| crystal | symmetry | system | functional | remark | result | lab value |
|---|---|---|---|---|---|---|
| In2PSb | P-4m2 | - | PBEsol+D3(BJ)-ATM | - | minimum optical phonon frequency ω_min at the Γ point (imaginary modes negative) 42.98 cm^-1 | - |
| TeMoO6 | - | 2D sheet | PBEsol | doubtful | work function φ 7.92 eV | - |
| MnFe2Ni3 intermetallic | Pmmm, No. 47 | -1.5% biaxial strain parallel to (100) | PBEsol | - | lattice parameter a 2.471 Å; b 3.494 Å; c 7.263 Å; density 9.077 g/cc; nearest-neighbor distance averaged over all atoms 2.418 Å; minimum first-shell coordination distance d_min of Mn 2.422 Å | - |
| Pd2RuPtSi8 (palladium ruthenium platinum silicide) | Pmm2, No. 25 | - | PBE | - | density 6.368 g/cc; nearest-neighbor distance averaged over all atoms 2.461 Å; lattice parameter a 4.067 Å; b 5.753 Å; c 8.176 Å; average distance from the Pd site to its 8 nearest neighbors 2.506 Å | - |
| HfW2Ge3Si3 | I4mm, No. 107 | - | optB88-vdW | - | average DOS within approximately ±0.2 eV of the Fermi level 0.264 states/eV per atom | - |
| titanium dioxide (TiO2) | P6_222, No. 180 | - | PBEsol | - | average volume per atom 19.7 Å³ per atom | TiO2 (P42/mnm): volume = 10.39 Å³/atom (300 K, diffraction) |
| Mn2STe | R-3m | - | PET-OMat-S (machine-learned potential) | without LO-TO splitting | top zone-centre optical mode 233 cm^-1 | - |
| HfSn3S2Se6 | P3m1 | +0.8% biaxial strain in the (0001) plane | PBE+D3(BJ) | - | out-of-plane strain ε⊥ for the (0001) orientation -0.681 % | - |